ThCr2B6 (Immm): calculated and measured properties

Volume: calculated: SevenNet-l3i5 (machine-learned potential) 9.489 Å³/atom; GGA-PBEsol 9.277 Å³/atom; r²SCAN 9.43 Å³/atom | experiment: 9.67 Å³/atom (diffraction)